Simulation summary

Al2 La1 O6 Y1 in R32 by hybrid DFT (HSE06) → calculated min. direct gap 6.252 eV
ordered In0.75Ga0.25Se in P3m1 by rev-vdW-DF2 → cell length a 3.983 Å, lattice parameter c 16.74 Å, theoretical density 5.271 g/cm3, mean distance to the closest neighbouring atom 2.627 Å, shortest In–neighbor distance in the first coordination shell 2.637 Å, maximum distance from In to its first-shell neighbors 2.801 Å
B2 Hg2 O5 in P-1 by HSE06@PBE → calculated min. direct gap 4.355 eV
La5Sn3 in P63/mcm by revPBE → DOS within ~0.4 eV of EF 1.085 states/eV per atom
Al5BN6 in P3m1 by DFT (PBEsol) → atomic volume 9.8 Å^3/atom
In1 S3 Zr2 in P-3m1 by DFT (PBE) → atomic volume 22.1 Å^3/atom
AlB2-type vanadium diboride, -2% biaxial strain in the (0001) plane by DFT (PBE) → strain perpendicular to the (0001) plane 1.100 %
wurtzite magnesium telluride in P63mc, -0.5% biaxial strain in the (0001) plane by DFT (r2SCAN) → calculated Eg 3.16 eV [experiment: unstrained MgTe (β, wurtzite, P63mc): band gap = 3.49 eV (direct)]
La2 O6 Sn1 Ti1 in R-3 by DFT (PBEsol) (remark: doubtful) → conduction-band effective mass 2.49 mₑ
La1 Zn2 in Fd-3m by DFT (PBE) → atomic volume 21.4 Å^3/atom [experiment: La1 Zn2 (Imma): volume = 23.00 Å³/atom (diffraction)]
ordered NbS0.5Se1.5, atomically thin sheet by DFT (PBEsol) → WF 5.66 eV
TiMoN in C2 by SevenNet-l3i5 (machine-learned potential) → ΔHf -0.89 eV atom⁻¹
Mn3 Pt2 W3 in P-6m2 by MACE-MPA-0 (machine-learned potential) → bulk modulus B0 189 GPa
rock-salt lithium bromide in Fm-3m, at 3 GPa by DFT (r2SCAN) → cell length a 5.306 Å, theoretical density 3.862 g/cm3, mean distance to the closest neighbouring atom 2.653 Å, shortest Li–neighbor distance in the first coordination shell 2.653 Å, maximum distance from Li to its first-shell neighbors 2.653 Å, dilatation ΔV/V -8.085 % [experiment: LiBr (Fm-3m) at ambient pressure: a = 5.501 Å (298 K); LiBr (cubic, Fm-3m) at ambient pressure: density = 3.46 g/cm³ (298 K)]
Cu3CSe in Pmmm by DFT (PBE) → cell length a 2.790 Å, lattice constant b 3.831 Å, lattice parameter c 6.519 Å, theoretical density 6.710 g/cm3, mean distance to the closest neighbouring atom 2.096 Å, shortest Cu–neighbor distance in the first coordination shell 1.916 Å
Re1 S1 Se1, atomically thin sheet by DFT (PBE) → WF 4.28 eV
plumbous bromide (PbBr2), atomically thin sheet by DFT (r2SCAN) → E_vac − E_VBM 7.26 eV
TiSi in Cmmm, -3.6% uniaxial strain along [001] by DFT (PBE) (remark: without LO-TO splitting) → highest Γ-point phonon frequency 373 cm-1
arsenous iodide (AsI3), atomically thin sheet, +1% biaxial strain in its plane by WC → E_vac − E_VBM 6.19 eV
hexagonal lanthanum sesquioxide, -0.75% biaxial strain in the (10-10) plane by DFT (PBEsol) → static dielectric constant 25.6 [experiment: unstrained La2O3 (P-3m1): static permittivity = 30 (approximate)]
HfVSe4, sheet by DFT (PBEsol) → ΔHf -0.94 eV atom⁻¹
Ge1 Hf1 Rh1 in P-62m, -2% uniaxial strain along [0001] by DFT (r2SCAN) → DOS within ~0.2 eV of EF 0.639 states/eV per atom, elastic strain energy 2.536 meV atom⁻¹, σ (uniaxial, tension positive) -2.615 GPa
Ag6 Mo1 in Fm-3m, on the lattice of MoHg6 by DFT (PBEsol) → mean distance to the closest neighbouring atom 2.996 Å, mean bond length between the Ag site and its 10 nearest neighbours 2.996 Å
Be1 Zn2 in Amm2, +1% biaxial strain in the (100) plane by DFT (PBE) → cell length a 4.018 Å, lattice constant b 2.694 Å, lattice parameter c 14.22 Å, theoretical density 6.034 g/cm3, mean distance to the closest neighbouring atom 2.526 Å, shortest Zn–neighbor distance in the first coordination shell 2.489 Å
hcp Y in P63/mmc, at 8 GPa by DFT (LDA) → DOS within ~0.2 eV of EF 1.586 states/eV per atom, average vF 2.955 10⁵ m/s, free-carrier plasma energy averaged over all directions 5.218 eV, ωp (basal plane) 4.603 eV, c-axis Drude plasma frequency 6.269 eV, product of resistivity and electron mean free path, averaged over directions 7.746 10⁻¹⁶ Ω m²
NiPd in P-6m2 by MACE-MPA-0 (machine-learned potential) → atomic volume 13.4 Å^3/atom
BiSbSe3, sheet, +1% biaxial strain in its plane by MACE-MPA-0 (machine-learned potential) → softest optical mode frequency at q = 0 (negative if unstable) 43.96 cm-1
Ni2 Pd2 Pt3 in R3m by DFT (PBE) → DOS within ~0.2 eV of EF 1.606 states/eV per atom, spin polarisation of the electronic states near the Fermi level -46.33 %, maximum site-projected spin moment 0.896 μ_B
ordered Ga0.8Al0.2Sb0.2As0.8 in I-4m2 by GFN1-xTB (tight binding) → isotropic shear modulus μ (Hill approximation) 26.19 GPa, polycrystalline Young's modulus (Hill) 68.23 GPa, elastic stiffness c11 97.57 GPa, elastic stiffness c12 30.31 GPa, elastic stiffness c13 45.52 GPa, elastic stiffness c33 80.46 GPa
Nb1 O4 W1 in P21/c, at 4 GPa by MACE-MPA-0 (machine-learned potential) → atomic volume 11.2 Å^3/atom
ordered ZnS0.75Se0.25 in P3m1, -2% uniaxial strain along [11-20] by PET-OMat-S (machine-learned potential) → elastic strain energy 2.309 meV atom⁻¹, σ (uniaxial, tension positive) -1.778 GPa
Co1 Ni2 Pd1 in Pmm2, -1.2% biaxial strain in the (010) plane by PET-OMat-S (machine-learned potential) → atomic volume 11.9 Å^3/atom